DFT results

crystal	symmetry	functional	remark	result	measured
SrAl2SiO3N2	P212121, No. 19	hybrid DFT (HSE06)	-	calculated least direct gap 5.29 eV	-
Li2SnSiS4	Cm, No. 8	r²SCANh	-	calculated least direct gap 3.02 eV; calculated band gap with spin-orbit coupling 2.81 eV; density 2.87 g/cm³; energy above competing phases 14 meV/atom	-
wollastonite (CaSiO3)	P-1	hybrid DFT (HSE06)	-	calculated least direct gap 6.82 eV	-
SrS	Pm-3m	PBE0	-	calculated least direct gap 3.54 eV; calculated band gap with spin-orbit coupling 3.41 eV; density 4.10 g/cm³; energy above competing phases 306 meV/atom	SrS (Fm-3m): band gap 4.32 eV (an indirect gap, at an unstated temperature); SrS (NaCl structure, Fm-3m): smallest direct gap 4.83 eV (2 K, at X); SrS (cubic, Fm-3m): density 3.7 g/cm³ (288 K)
Sr6CdZr(BO3)6	R-3, No. 148	hybrid DFT (HSE06)	-	calculated least direct gap 5.99 eV; calculated band gap with spin-orbit coupling 5.92 eV	-
chalcopyrite CuInSe2	I-42d, No. 122	hybrid DFT (HSE06)	-	calculated least direct gap 0.77 eV	band gap 1.01 eV (chalcopyrite, 300 K)
alpha-MnMoO4	-	r²SCAN+U+rVV10	-	calculated least direct gap 2.55 eV; calculated band gap with spin-orbit coupling 2.54 eV	-
Mg2V4O9	C2/c	hybrid DFT (HSE06)	-	calculated least direct gap 1.79 eV; density 4.42 g/cm³; energy above competing phases 74 meV/atom	-
HoZnAsO	R-3m	hybrid DFT (HSE06)	4f levels left out	calculated least direct gap 1.41 eV	-
TiV2O4	Fd-3m, No. 227	r²SCAN+U	-	calculated least direct gap 1.38 eV	-
orthorhombic In2Mo3O12	-	hybrid DFT (HSE06)	-	calculated least direct gap 5.52 eV; calculated band gap with spin-orbit coupling 5.50 eV	-
Sr2Sb2O7	Imma	r²SCAN+U	-	calculated least direct gap 2.62 eV	-
RbPaO3	Pm-3m, No. 221	hybrid DFT (HSE06)	-	calculated least direct gap 5.23 eV	-
DyMg2Cr3S8	R-3m, No. 166	hybrid DFT (HSE06)	4f levels left out	calculated least direct gap 2.69 eV	-
KTbCdTe3	Cmcm	hybrid DFT (HSE06)	4f levels left out	calculated least direct gap 2.20 eV	-
CrF3	R-3c, No. 167	hybrid DFT (HSE06)	-	calculated least direct gap 5.31 eV	-
BaBi2O4	C2/m	hybrid DFT (HSE06)	-	calculated least direct gap 3.74 eV	-
SiS2	Fd-3m, No. 227	hybrid DFT (HSE06)	-	calculated least direct gap 2.11 eV	-
NaTeF5	Pnma	hybrid DFT (HSE06)	-	calculated least direct gap 6.88 eV; calculated band gap with spin-orbit coupling 6.77 eV	-
Cd5In2Te8	I-4m2, No. 119	hybrid DFT (HSE06)	-	calculated least direct gap 1.45 eV	-
BaWN3	P21/c	hybrid DFT (HSE06)	-	calculated least direct gap 2.33 eV	-
CuHg2BS4	I-4	hybrid DFT (HSE06)	-	calculated least direct gap 1.33 eV; density 6.49 g/cm³; energy above competing phases 29 meV/atom	-
chalcopyrite CdSnP2	I-42d, No. 122	hybrid DFT (HSE06)	-	calculated least direct gap 1.14 eV	band gap 1.17 eV (chalcopyrite, 298 K, direct)
ZnAlAsSe	R3m, No. 160	HSE06+D3	-	calculated least direct gap 2.56 eV; calculated band gap with spin-orbit coupling 2.45 eV; density 4.62 g/cm³; energy above competing phases 4 meV/atom	-
Cu3POSe3	Cm, No. 8	hybrid DFT (HSE06)	-	calculated least direct gap 1.74 eV; density 5.09 g/cm³; energy above competing phases 95 meV/atom	-
Cs3Nd(PO4)2	P21/m, No. 11	HSEsol	4f levels left out	calculated least direct gap 6.71 eV; calculated band gap with spin-orbit coupling 6.57 eV	-
Sb2Se3	P21/c, No. 14	hybrid DFT (HSE06)	-	calculated least direct gap 1.62 eV	Sb2Se3 (phase not stated): smallest direct gap 1.17 eV (polycrystal, stoichiometric)
ordered MgSe0.5S0.5	R3m, No. 160	HSE06+D3	-	calculated least direct gap 3.90 eV; calculated band gap with spin-orbit coupling 3.76 eV; density 2.82 g/cm³; energy above competing phases 113 meV/atom	-
NaMgBO3	C2/c, No. 15	hybrid DFT (HSE06)	-	calculated least direct gap 5.81 eV	-
Ag2Ga2Se3S	C2, No. 5	hybrid DFT (HSE06)	-	calculated least direct gap 1.59 eV; density 5.35 g/cm³; energy above competing phases 3 meV/atom	-
Mg2ZnO3	P-3m1	hybrid DFT (HSE06)	-	calculated least direct gap 5.14 eV	-
SrSn3S4	R-3m, No. 166	hybrid DFT (HSE06)	-	calculated least direct gap 0.61 eV; calculated band gap with spin-orbit coupling 0.56 eV	-